We ran optPBE-vdW on Hg2STe (space group R3m) and found that its atomic volume is 32.3 A^3/atom. When CuSbS2 (space group R3m) is calculated with MACE-MPA-0 (machine-learned potential), the atomic volume is 24.2 A^3/atom. In the lab, CuSbS2 (Pnma) shows a volume of 20.69 Å³/atom (diffraction). We ran r2SCAN meta-GGA on ScAgNiGa (space group P3̄m1, trigonal) and found that its atomic volume is 16.5 A^3/atom. We ran r2SCAN meta-GGA on Na₄CdAs₂ (space group R3̄m, rhombohedral) and found that its atomic volume is 28.3 A^3/atom. When ordered Sr₀.₂₅Ca₀.₇₅Po (space group Pm3̄m, cubic) (+0.5% isotropic strain within the (110) plane) is calculated with HSE06 hybrid DFT, the atomic volume is 36.6 A^3/atom. We ran rigid-ion Morse (force field) on low quartz (SiO₂) and found that its atomic volume is 12.7 A^3/atom. In experiments on it, the volume is 12.55 Å³/atom (diffraction). When thoreaulite (Ta₂SnO₆) (P = 5 GPa) is calculated with r2SCAN meta-GGA, the atomic volume is 12.5 A^3/atom. Experiment gives Ta2SnO6 (Cc) at ambient pressure a volume of 12.85 Å³/atom (diffraction). When Tl2RhF6 (space group Fm-3m) is calculated with PET-OMat-S (machine-learned potential), the atomic volume is 18.5 A^3/atom. When MoRuIrO₆ (space group P3m1, trigonal) is calculated with r2SCAN meta-GGA, the atomic volume is 9.7 A^3/atom. When BaAgSbO₄ (space group P4̄2c, tetragonal) is calculated with DFT (PBEsol), the atomic volume is 22.4 A^3/atom. We ran DFT (PBEsol) on ordered Cd₀.₆Hg₀.₄Se₀.₈Te₀.₂ (space group Imm2, orthorhombic) and found that its atomic volume is 29.5 A^3/atom. We ran AM05 on In2Al2As3Sb (space group Fmm2) and found that its atomic volume is 27.4 A^3/atom.